Computed values

Formula  Symmetry  Case  Method  Remark  Result  measured
Ag1 O6 Sc1 Ti2  I-42m, tetragonal  -  optB88-vdW  doubtful  electron effective mass m* 1.47 m_0  -
ordered CoGe0.4Si0.6  P4/mmm, tetragonal  +1.5% (001) biaxial strain  DFT (PBEsol)  -  lattice constant a 2.791 Å; c 14.31 Å; density 7.811 g/cm3; average distance from each atom to its closest neighbor 2.405 Å; smallest first-neighbour distance of silicon 2.355 Å; longest Si bond length in the first coordination shell 2.411 Å  -
As1 Cr1 K1 O4  Pna21, orthorhombic  -  DFT (r2SCAN)  -  net magnetic moment μ 0.00 μ_B/atom  -
Ba3 S6 W1  Fm-3m, cubic  at p = 1.5 GPa  PET-MAD-S 1.6 (machine-learned potential)  -  atomic volume 28.2 Å^3/atom  -
Al5 Ti1  P-3m1, trigonal  -  DFT (r2SCAN)  -  atomic volume 16.2 Å^3/atom  -
In4B4As3Sb5  Pmm2  +1.5% uniaxial strain along [100]  DFT (r2SCAN)  -  lattice constant a 4.027 Å; b-axis length 3.967 Å; c 24.02 Å; density 5.782 g/cm3; average distance from each atom to its closest neighbor 2.400 Å; smallest first-neighbour distance of antimony 2.338 Å  -
Nb2 O5 Rb1  Cmmm, orthorhombic  -2.25% (001) biaxial strain  DFT (PBEsol)  -  atomic volume 12.1 Å^3/atom  -
VRh3  Pm-3m  -  SevenNet-0 (machine-learned potential)  -  minimum optical phonon frequency ω_min at the Γ point (imaginary modes negative) 103.0 cm⁻¹  -
Cd1 Pb1 S2  P3m1, trigonal  at p = 2 GPa  hybrid DFT (HSE06)  -  theoretical Eg 1.79 eV  -
ScAlO3 perovskite  -  +1.2% (001) biaxial strain  DFT (PBE)  -  strain energy per atom 3.163 meV atom⁻¹; direction-averaged in-plane stress σip (positive for tension) 4.680 GPa  -
V2SnPbH2  Pmm2  -  DFT (PBE)  doubtful  atomic volume 14.2 Å^3/atom  -
Nb1 Si4 W1  C2/m, monoclinic  +1.5% (100) biaxial strain  PET-OMat-S (machine-learned potential)  -  atomic volume 14.6 Å^3/atom  -
ordered Hf0.5Zr0.5Se2  -  isolated sheet, biaxial strain ε∥ = +1%  DFT (PBEsol)  -  electron affinity χ 5.14 eV  -
Ga1 Mn1 Pt1  P63/mmc, hexagonal  -1.6% (0001) biaxial strain  TPSS  -  net magnetic moment μ 1.10 μ_B/atom  unstrained Ga1 Mn1 Pt1 (Ni2In type, P63/mmc): saturation moment per atom 0.8767 μB (powder, 4 K, VSM magnetometry)
Al1 As3 Ga1 In1  Cm, monoclinic  -  DFT (r2SCAN)  -  theoretical Eg 1.04 eV  -
Nb1 O6 Pb2 Sc1  Pmm2, orthorhombic  -  r2SCAN+rVV10  -  atomic volume 13.7 Å^3/atom  -
Cu1 Ni1  Cmmm, orthorhombic  -  WC  -  atomic volume 10.9 Å^3/atom  -
SiSbCl  P3m1  -  DFT (LDA)  -  formation energy per atom -0.12 eV/atom  -
B5 Ga1 N4 P2  Amm2, orthorhombic  -  GFN1-xTB (tight binding)  -  atomic volume 12.8 Å^3/atom  -
ZnGa6SiN8  P-42m  +3.6% shear strain between [110] and [001]  DFT (PBEsol)  -  electron effective mass m* 0.19 m_0  -
Cd4Mg4Te7Se  P3m1  -  RPBE  -  hole effective mass (harmonic mean over directions) 0.346 m_0  -
Cr3GaO  Pm-3m  -  SCAN  -  atomic volume 10.9 Å^3/atom  -
Al1 Au1 B7 Ru3  Pm, monoclinic  +2% (001) biaxial strain  DFT (PBEsol)  -  N(E) within ~0.4 eV of EF 0.297 states/eV per atom; direction-averaged in-plane stress σip (positive for tension) 6.837 GPa  -
Li1 Pd1  P-6m2, hexagonal  -1.5% (10-10) biaxial strain  PET-OMAD-S (machine-learned potential)  -  minimum optical phonon frequency ω_min at the Γ point (imaginary modes negative) 185.2 cm⁻¹  -